| Formula | Symmetry | Case | expt. | Theory | Remark | V/N [Å^3/atom] |
|---|---|---|---|---|---|---|
| BaCa | P4/mmm | - | - | r2SCAN+D4 | - | 54.0 |
| KRb3Pt2H4 | P-4m2 | -0.8% uniaxial strain along [100] | - | WC | - | 25.2 |
| orthorhombic Ag1 Ba1 Cd2 Zn1 | Fmm2, #42 | - | - | optB86b-vdW | - | 25.3 |
| tetragonal Al2 Fe1 Ir2 Pd1 Ti2 | P-4m2, #115 | (001)-plane biaxial strain: +1% | - | HSE12s | doubtful | 14.2 |
| orthorhombic Ag1 Ru1 Si2 Yb1 | F222, #22 | - | - | r2SCAN-L | - | 17.4 |
| orthorhombic C4 Nb2 Ta1 W1 | Pmm2, #25 | - | - | rev-vdW-DF2 | - | 11.3 |
| orthorhombic red lead | Pbam, #55 | +1.5% uniaxial strain parallel to [010] | unstrained Pb3O4 (P42/mbc): volume 18.20 Å³/atom (293 K, diffraction) | r2SCAN+rVV10 | - | 16.6 |
| Sc3GaN4 | C2/m | - | - | DFT (PBEsol) | - | 10.8 |
| CsLiGeF6 | P312 | -3% biaxial strain in the (0001) plane | - | DFT (PBEsol) | - | 16.1 |
| orthorhombic scandium niobate | Cmc2_1, #36 | - | - | hybrid DFT (HSE06) | - | 12.6 |
| hexagonal Al6 Y1 Zr2 | P6/mmm, #191 | - | - | r2SCAN+SOC | - | 18.8 |
| triclinic K1 S1 Se2 Sn1 | P-1, #2 | - | - | DFT (r2SCAN) | - | 30.8 |
| trigonal Al1 Ga4 In1 P6 | P3m1, #156 | - | - | PET-MAD-S 1.6 (machine-learned potential) | - | 21.2 |
| orthorhombic Mn4 Ni1 Pt1 | Cmmm, #65 | - | - | DFT (r2SCAN) | doubtful: it relaxed to a cell whose proportions differ from the given one's by over 8% | 14.9 |
| monoclinic tantalum pentoxide | C2/m, #12 | - | Ta2O5 (Pmmm): volume 12.73 Å³/atom (diffraction) | MACE-MPA-0 (machine-learned potential) | doubtful: it relaxed to a cell whose proportions differ from the given one's by over 8% | 18.8 |
| trigonal Al1 P1 S1 Si1 | P3m1, #156 | - | - | rev-vdW-DF2 | - | 21.3 |
| Mg2SeTe | P-4m2 | - | - | SCAN | - | 29.6 |
| monoclinic Au1 P1 S2 | Pm, #6 | - | - | r2SCAN+D4 | - | 22.2 |
| triclinic Cu1 P1 S4 | P-1, #2 | - | - | r2SCAN+D3(BJ) | - | 23.9 |
| Ba3CaMg2 | P4/mmm | - | - | DFT (r2SCAN) | - | 46.3 |
| rhombohedral Mn1 Ta2 W3 | R-3m, #166 | - | - | r2SCAN+rVV10 | - | 16.3 |
| PtAl7 | P2/m | - | - | SG4 | - | 15.5 |
| rhombohedral In4 S1 Se1 Te2 | R3m, #160 | - | - | rVV10 | - | 32.8 |
| orthorhombic Ag4 Au1 | Immm, #71 | - | - | AM05 | - | 16.7 |